PBEsol+DMFT at 600 K run on Cs2NiFeO4 (Cm), double counting: following, kelvin: 600 finished: magnetic-ion share of the DMFT DOS at the gap edge where that share is smaller (0 if gapless or if a wide band sets the gap) = 26 %
DFT (r2SCAN) run on Sr2ZnWO6 (C2/m) finished: r2SCAN high-frequency relative permittivity = 4.40
r2SCAN+rVV10 run on Sb2SeS2 (Pnma) finished: cell volume per atom = 26.3 Å³ per atom
r2SCANh run on Cu2WO4 (Fmm2) finished: calculated direct band gap = 1.26 eV, calculated density = 6.79 g/cm³ [measured: Cu2WO4 (P1): band gap 1.97 eV (powder, diffuse reflectance)]